Calculated properties

TaNiGe [P4/nmm] | r²SCAN | atomic volume: 14.1 Å³/atom
ScMg2Ag8 [C2/m] | r²SCAN | atomic volume: 17.7 Å³/atom
CaY4In5 [P4/mmm] | r²SCAN | atomic volume: 26.8 Å³/atom
Ca₃MgGa [Pm3̄m] | r²SCAN | atomic volume: 30.1 Å³/atom
Ag₅Au₄Ga [P1̄] | r²SCAN | atomic volume: 17.2 Å³/atom
Sn₄SbTe₅ [I4/m] | r2SCAN+rVV10 | atomic volume: 31.4 Å³/atom
Na₃Y₃(BO₃)₄ [P6₃mc] | r²SCAN | atomic volume: 13.6 Å³/atom; vs experiment: volume = 13.59 Å³/atom (293 K, diffraction)
Ta₈Tc [I4/mmm] | r²SCAN | atomic volume: 17.6 Å³/atom
Zr₂AuGa [P4/mmm] | r²SCAN | atomic volume: 19.1 Å³/atom
YIr₂In₇ [I4/mmm] | r²SCAN | atomic volume: 22.6 Å³/atom
La₆SnBi [P4/mmm] | r²SCAN | atomic volume: 32.3 Å³/atom
Y₂HfRh₅Ga₂ [P4/mbm] | r²SCAN | atomic volume: 17.1 Å³/atom
Sc₅RuGa₄ [P4/mmm] | r²SCAN | atomic volume: 18.2 Å³/atom
TaRh₅Al₄ [P4/mmm] | r²SCAN | atomic volume: 13.7 Å³/atom
VNiRhIr [Pmmm] | r²SCAN | atomic volume: 12.8 Å³/atom
IrAuZn2 [P4/mmm] | r²SCAN | atomic volume: 14.5 Å³/atom
CsKCuBr4 [P21/m] | r2SCAN+U+rVV10 | atomic volume: 33.1 Å³/atom
Ga₆Sn [P4/nbm] | r²SCAN | atomic volume: 19.7 Å³/atom
NiGe [C2/m] | r²SCAN | atomic volume: 13.3 Å³/atom; vs experiment: NiGe (Pnma): volume = 13.40 Å³/atom (diffraction)
La₂RhPtP₂ [P6̄m2] | r²SCAN | atomic volume: 20.9 Å³/atom
Li5MgAu6 [P2/m] | r²SCAN | atomic volume: 15.3 Å³/atom
K₂ZnSnO₄ [I4̄] | r²SCAN | atomic volume: 16.5 Å³/atom
TlCr₂OsO₈ [Cmmm] | r2SCAN+U | atomic volume: 11.1 Å³/atom
Cu3BrF4 [P-1] | r2SCAN+U | atomic volume: 14.4 Å³/atom